Calculated properties

| Crystal | Symmetry | System | Theory | Result | measured |
|---|---|---|---|---|---|
| tetragonal ordered Hg0.5Cd0.5S | P-4m2 | - | r²SCAN | cell volume per atom 25.7 Å³/atom | - |
| orthorhombic Pd2HgSb2 | Pmmn | treated as non-magnetic | r²SCAN+rVV10 | enthalpy of formation -0.32 eV atom⁻¹ | - |
| scheelite-type KRuO4 | - | - | GGA-PBE | maximum local magnetic moment 0.36 μ_B; magnetization 0.11 T; abs(P(EF)) 100 %; E(lowest non-FM order) − E(FM) 1 meV per magnetic atom | ordered moment = 0.57 μB (for Ru, estimated from a single weak magnetic reflection, at 3.5 K, by neutron diffraction, on a powder) |
| monoclinic RbAuBr4 | P21/c | - | r²SCAN+rVV10 | shear modulus G 6 GPa; Young's modulus 17 GPa | - |